DFT results

Rh3GaSb (space group P4/nmm) | DFT (r2SCAN) | average volume per atom: 16 Å³/atom
AlCdAgTe$_3$ (space group Cm) | r2SCAN+rVV10 | average volume per atom: 32 Å³/atom
Ge6Si65Sb4 (space group R3) | hybrid DFT (HSE06) | average volume per atom: 21 Å³/atom
MgIn4Te4 (space group R-3m) | r2SCAN+rVV10 | average volume per atom: 30 Å³/atom
TiCdAg$_2$O$_4$ (space group P2/c) | hybrid DFT (HSE06) | average volume per atom: 14 Å³/atom
Ti$_3$Sc$_3$La$_5$O$_{18}$ (space group P$\bar{1}$) | DFT (r2SCAN) | average volume per atom: 13 Å³/atom
double perovskite Ba2MgWO6 (space group Fm-3m) | DFT (r2SCAN) | average volume per atom: 13 Å³/atom; vs lab value: volume = 13.32 Å³/atom (diffraction)
Al$_2$PbS$_3$ (space group P$\bar{3}$m1) | DFT (r2SCAN) | average volume per atom: 22 Å³/atom